First-principles data

cubic CdTe, uniaxial strain ∥ [111]: -3%, transverse dimensions constant
functional: revTPSS
hole mass (harmonic mean over directions): 0.197 m_e
energy relative to the unstrained cell: 6.324 meV/atom
uniaxial stress, positive in tension: -1.901 GPa
experiment: unstrained CdTe (F-43m): hole mass = 0.72 mₑ (of the heavy hole)

CaCN2 in R-3m
functional: DFT-PBE
hole mass (harmonic mean over directions): 0.875 m_e

cubic diamond (C), -1% equibiaxial strain in (001)
functional: GFN1-xTB (tight binding)
hole mass (harmonic mean over directions): 0.417 m_e
energy relative to the unstrained cell: 4.262 meV/atom
mean in-plane stress, positive in tension: -12.44 GPa
experiment: unstrained C (diamond, Fd-3m): hole mass = 1.1 m_e (300 K)

B3 AlP
functional: revPBE+D3
hole mass (harmonic mean over directions): 0.345 m_e

Cu2ICl in P-4m2
functional: GFN1-xTB (tight binding)
hole mass (harmonic mean over directions): 1.481 m_e

GaAl2PAs2 in I-4m2
functional: DFT-PBEsol
hole mass (harmonic mean over directions): 0.219 m_e
shear modulus (Hill average): 42.74 GPa
Young's modulus (Hill average): 108.0 GPa
elastic constant C11: 142.0 GPa
elastic constant C12: 30.57 GPa

ordered Sc0.75Al0.25N in I4/mmm, ε_biax = +1% in the (001) plane, all other strains zero
functional: LAK
hole mass (harmonic mean over directions): 0.379 m_e

MgCN2 in R-3m, ε_biax = +2.4% in the (0001) plane, all other strains zero
functional: DFT-PBE
hole mass (harmonic mean over directions): 1.296 m_e
energy relative to the unstrained cell: 7.120 meV/atom
mean in-plane stress, positive in tension: 4.005 GPa

BN in F-43m, ε_biax = -3% in the (110) plane, all other strains zero
functional: GLLB-SC
hole mass (harmonic mean over directions): 0.532 m_e

cubic Rb2S, +1.6% equibiaxial strain in (001)
functional: MS2
remark: doubtful
hole mass (harmonic mean over directions): 3.282 m_e

B2PSb in R3m, +1.5% uniaxial strain along [0001]
functional: PBE+D3
remark: doubtful: the gap is so narrow that the bands may be inverted
hole mass (harmonic mean over directions): 0.260 m_e

InAl2PAs2 in I-4m2, +0.75% biaxial strain in the (001) plane
functional: DFT (LDA)
hole mass (harmonic mean over directions): 0.202 m_e
energy relative to the unstrained cell: 0.859 meV/atom
mean in-plane stress, positive in tension: 0.780 GPa

InAl2P3 in P3m1
functional: DFT-PBEsol
hole mass (harmonic mean over directions): 0.298 m_e

alpha-LiFeO2-type LiInO2, -1% equibiaxial strain in (001)
functional: WC
hole mass (harmonic mean over directions): 0.966 m_e

CaC2-type BaO2, at a pressure of 2.5 GPa
functional: DFT-PBEsol
hole mass (harmonic mean over directions): 2.632 m_e

2H-LiNbS2 in P63/mmc
functional: DFT (LDA)
hole mass (harmonic mean over directions): 0.567 m_e

rock-salt BaS in Fm-3m, -1.5% equibiaxial strain in (111)
functional: revPBE
hole mass (harmonic mean over directions): 0.606 m_e
energy relative to the unstrained cell: 3.392 meV/atom
mean in-plane stress, positive in tension: -1.070 GPa

CaMg2Sb2 in P-3m1, at a pressure of 2 GPa
functional: DFT-PBEsol
hole mass (harmonic mean over directions): 0.208 m_e

zinc-blende ZnS, -1.5% equibiaxial strain in (001)
functional: WC
hole mass (harmonic mean over directions): 0.364 m_e
experiment: unstrained ZnS (zincblende, F-43m): hole mass = 0.59 m_e (300 K)

ordered Cd0.5Zn0.5S in P-4m2, at a pressure of 0.5 GPa
functional: DFT-PBEsol
hole mass (harmonic mean over directions): 0.317 m_e

antifluorite Li2Se in Fm-3m, at 2 GPa
functional: DFT-PBEsol
hole mass (harmonic mean over directions): 0.547 m_e

Sr4Cl7F in P-43m
functional: DFT (LDA)
remark: doubtful
hole mass (harmonic mean over directions): 1.115 m_e

MgZn3O4 in P-43m
functional: MS2
hole mass (harmonic mean over directions): 0.623 m_e

ZrSiC2 in P3m1
functional: DFT-r2SCAN
remark: doubtful
hole mass (harmonic mean over directions): 0.425 m_e

cubic Li3Bi in Fm-3m
functional: DFT-PBE
hole mass (harmonic mean over directions): 0.216 m_e

ordered CdS0.5Se0.5 in P-4m2, -2.4% equibiaxial strain in (001)
functional: revTPSS
hole mass (harmonic mean over directions): 0.233 m_e
energy relative to the unstrained cell: 4.460 meV/atom
mean in-plane stress, positive in tension: -1.039 GPa

rock-salt CaO in Fm-3m, uniaxial strain ∥ [111]: +1.6%, transverse dimensions constant
functional: DFT-PBE
hole mass (harmonic mean over directions): 0.875 m_e
energy relative to the unstrained cell: 2.176 meV/atom
uniaxial stress, positive in tension: 3.251 GPa

AlB2P2As in I-4m2
functional: DFT-PBE
hole mass (harmonic mean over directions): 0.288 m_e

AlBNP in P3m1, -1% uniaxial strain along [11-20]
functional: DFT-PBEsol
hole mass (harmonic mean over directions): 0.392 m_e
shear modulus (Hill average): 115.9 GPa
Young's modulus (Hill average): 284.8 GPa
energy relative to the unstrained cell: 1.258 meV/atom
uniaxial stress, positive in tension: -3.512 GPa

NaNCO in R3m, +1% equibiaxial strain in (0001)
functional: DFT (LDA)
hole mass (harmonic mean over directions): 2.260 m_e

marcasite-type OsP2 in Pnnm
functional: DFT-PBEsol
remark: doubtful
hole mass (harmonic mean over directions): 0.783 m_e

fluorite CdF2 in Fm-3m
functional: WC
hole mass (harmonic mean over directions): 2.696 m_e